Calculated properties

DFT-PBE run on orthorhombic W2SO9 (#65), under 6 GPa pressure finished: longest center-to-vertex distance in the O coordination polyhedron = 1.907 Å, ΔV/V = -3.160 %
PET-OMat-S (machine-learned potential) run on LaTeCl (P4/nmm) finished: min. optical phonon freq. at Γ (imag. as negative) = 56.80 cm-1
DFT-PBE run on Cu (Fm-3m) finished: cell volume per atom = 11.9 A^3/atom; vs measured: volume = 11.49 Å³/atom (180 K, diffraction)
SevenNet-l3i5 (machine-learned potential) run on monoclinic lithium metatitanate (Li2TiO3) (#12), C2/m chemical order, 50% hetero-pairs finished: cell volume per atom = 9.1 A^3/atom; vs measured: Li2TiO3 (C2/c): volume = 8.86 Å³/atom (diffraction)
rev-vdW-DF2 run on orthorhombic SnSiO4 (#65) finished: CBM effective mass = 0.24 m0
PET-OMat-S (machine-learned potential) run on GaVGe2 (P3m1) finished: min. optical phonon freq. at Γ (imag. as negative) = 37.63 cm-1
DFT-PBE run on cubic calcium titanate (CaTiO3) (#221), constrained to the SrTiO3 lattice finished: VRH shear modulus G = 93.06 GPa, Young's modulus (Voigt–Reuss–Hill average) = 230.5 GPa, C11 = 275.4 GPa, C12 = 82.50 GPa, C44 = 90.87 GPa; vs measured: CaTiO3 (perovskite, Pnma): shear modulus = 104 GPa (isotropic aggregate value)
DFT-PBEsol run on WSe2, sheet, on the lattice of WS2 finished: E_vac − E_CBM = 3.56 eV